[rev-vdW-DF2] RuBiO3 in Pm-3m: reflectance at 589 nm = 50.80 %, refractive index at 589 nm = 1.769, extinction coefficient at 589 nm = 2.591, refractive index at 193 nm = 1.661, extinction coefficient at 193 nm = 2.306
[RPA@r2SCAN] ordered AuCd0.5Zn0.5 in I4/mmm: formation energy = -0.20 eV/atom
[PBEsol+DMFT] CoPbKH6 in Cm: largest lasting moment of a d shell in the paramagnet = 0.026 μB, largest instantaneous moment of a d shell = 1.231 μB
[r²SCAN] HfRe3S4Te4 in R3m: density of states within about 0.4 eV of the Fermi level = 0.425 states/eV per atom
[DFT-LDA] Sb6TeO12 in R-3 (remark: doubtful): hole mass (harmonic mean over directions) = 1.964 m_e
[LDA+SOC] Heusler TiCo2Al in Fm-3m, +3% uniaxial strain along [001]: density of states within about 0.2 eV of the Fermi level = 0.863 states/eV per atom, largest spin moment on one atom = 0.009 μB [expt.: unstrained TiCo2Al (Fm-3m): ordered moment 0.35 μB (for Co)]
[r²SCAN] tetragonal rutile vanadium dioxide, uniaxially strained by +2.4% along [110]: calculated band gap = 0.00 eV [expt.: unstrained VO2 (monoclinic): band gap 0.7 eV (semiconducting phase below 68 C)]
[r²SCAN] SrRhHgGa2 in P4/mmm, on the lattice of SrCoHgGa2: density of states within about 0.2 eV of the Fermi level = 0.480 states/eV per atom
[PET-OMat-S (machine-learned potential)] Au3Ni4 in I4/mmm: shear modulus (Hill average) = 33.10 GPa, Young's modulus (Hill average) = 92.98 GPa, elastic constant C11 = 200.4 GPa, elastic constant C12 = 143.3 GPa, elastic constant C13 = 156.8 GPa, elastic constant C33 = 162.3 GPa
[DFT-LDA] MgCaRb2As2 in P-4m2: volume = 29.4 Å³/atom
[r2SCAN+D3(BJ)] C7H3ClN2O2 in P-1 (remark: doubtful): hole mass (harmonic mean over directions) = 3.160 m_e
[GGA-PBEsol] Zn2RbCl5 in C2: formation energy = -1.41 eV/atom
[GGA-PBEsol] Au2InPd7Sn2 in Cm, at 20 GPa: calculated band gap = 0.00 eV
[rVV10] C12H14N4O6Zn in P-1, at a pressure of 1 GPa: lowest optical phonon at the zone centre (negative if imaginary) = 38.76 cm⁻¹
[HISS] CoNi3 in P63/mmc, under biaxial strain of -1.2% in the (0001) plane (remark: doubtful: the run may have ended in a false, metastable or unconverged electronic or spin state): density of states within about 0.2 eV of the Fermi level = 0.439 states/eV per atom, spin polarisation near the Fermi level = -61.01 %, largest spin moment on one atom = 2.275 μB [expt.: unstrained CoNi3 (alloy, Fm-3m): ordered moment 1.9 μB (for Co, neutron diffuse scattering)]
[HSE] RbTaCl6 in R-3m: calculated band gap = 3.88 eV
[r²SCAN] CuAg2Sc3 in P-3m1: volume = 19.0 Å³/atom
[GGA-PBEsol] anatase titanium dioxide, uniaxially strained by -0.5% along [100] (remark: doubtful: two programs disagree under PBEsol): reflectance at 589 nm = 22.09 %
[HSE06+D3(BJ)] C4H5N3O5 in P-1: calculated smallest direct gap = 3.728 eV
[DFT-LDA] SnV6Ta4Si in P-3m1: density of states within about 0.4 eV of the Fermi level = 1.074 states/eV per atom
[GGA-PBEsol] AuGe4P2 in C2/m: formation energy = 0.02 eV/atom
[r2SCAN+D3(BJ)] Na2CsAs in R3m (remark: doubtful: it includes the strain energy of another functional's geometry): formation energy = -0.48 eV/atom
[r²SCAN] Ba3SrMn2O6 in C2: mean distance from the Mn site to its 4 nearest neighbours = 1.974 Å
[r²SCAN] Pd2PtC2 in C2, -3% biaxial strain in the (010) plane: longest distance from Pd to its first shell of neighbours = 2.261 Å, strain normal to the (010) plane = 4.529 %
[DFT-LDA] MnTe2 in Cmce, +0.8% biaxial strain in the (001) plane: magnetic moment = 0.76 μB/atom
[DFT-LDA] Cu2Au3Ba in P6/mmm: volume = 18.7 Å³/atom
[PET-MAD-S 1.6 (machine-learned potential)] PtNbTaS6 in Cm (remark: doubtful: it includes the strain energy of another functional's geometry): formation energy = -0.90 eV/atom
[DD-PBE0] KMgCuSe2 in P2/c, on the lattice of KMgCuS2: calculated band gap = 3.19 eV
[r²SCAN] Nb2TiO6 in C2/c: volume = 11.0 Å³/atom
[HSE06+D3] HgBr in I4/mmm, on the lattice of HgCl: mean distance to the nearest neighbour = 2.552 Å, mean distance from the Br site to its first shell of neighbours = 2.552 Å
[LAK] Al3Ga4As7 in R3, at a pressure of 6 GPa (remark: doubtful: the result may owe much to the strain of another method's geometry): calculated band gap = 2.01 eV
[GGA-PBEsol] CuSnSb2 in I-42d, at 1.5 GPa: calculated band gap = 0.00 eV